Computed values

HSE06@PBE predicts that Sr4P2O [I4/mmm] (in the Sr4As2O lattice) has a calculated VBM–CBM gap of 2.14 eV.
PBE+D3(BJ) predicts that Al4TeSe2S [P3m1] ((0001) plane strained biaxially by -0.75%) has a calculated VBM–CBM gap of 0.60 eV.
GGA-PBE predicts that TaNbP2 [Imm2] ((010) plane strained biaxially by -3%) has a calculated VBM–CBM gap of 0.00 eV.
Measurements on LaLuO3 (Pnma) find an optical gap of 5.6 eV (at an unstated temperature, on a single crystal). GGA-PBE predicts that lanthanum lutetium oxide [Pnma] has a calculated VBM–CBM gap of 4.20 eV.
GGA-PBEsol gives Ru2CoPdSi8 [R3m] a calculated VBM–CBM gap of 0.00 eV.
r2SCAN meta-GGA predicts that a sheet of W2Se3Te (+2.25% uniaxial strain in its plane, at right angles to a shortest lattice vector) has a calculated VBM–CBM gap of 1.40 eV.
rev-vdW-DF2 gives Sn3GeSe8 [P-3m1] (remark: doubtful: the gap is so narrow that the bands may be crossed or inverted) a calculated VBM–CBM gap of 0.05 eV.
GGA-PBE gives HgZnTe2 [R3m] (+1.2% biaxial strain in the (11-20) plane) a calculated VBM–CBM gap of 0.00 eV.
vdW-DF gives AgCuHgI4 [P222] (+2% biaxial strain in the (001) plane, other dimensions held) a calculated VBM–CBM gap of 0.75 eV.
LAK gives InAl2P3 [I-4m2] a calculated VBM–CBM gap of 2.31 eV.
HSEsol gives an ultrathin sheet of Mo2SSe3 (uniaxially strained in-plane by -1%, normal to a shortest lattice vector) a calculated VBM–CBM gap of 2.17 eV.
DFT-LDA gives Mo2S3Te [Imm2] a calculated VBM–CBM gap of 0.28 eV.
HSE06@PBE gives SnGeO4 [Pmn21] a calculated VBM–CBM gap of 2.36 eV.
TASK predicts that CdZn2S2Se [P3m1] has a calculated VBM–CBM gap of 1.95 eV.
As measured, Al3GaO6 (alloy, R-3c) has a band gap of 7.88 eV (film, XPS energy-loss onset). LAK predicts that Al3GaO6 [R32] has a calculated VBM–CBM gap of 6.03 eV.
In experiments on Al0.75Ga0.25N (alloy, wurtzite, P63mc), the band gap is 5.25 eV (film, 300 K, deep-UV photoluminescence). GGA-PBEsol gives GaAl3N4 [Cm] ((001) plane strained biaxially by -1.5%) a calculated VBM–CBM gap of 3.57 eV.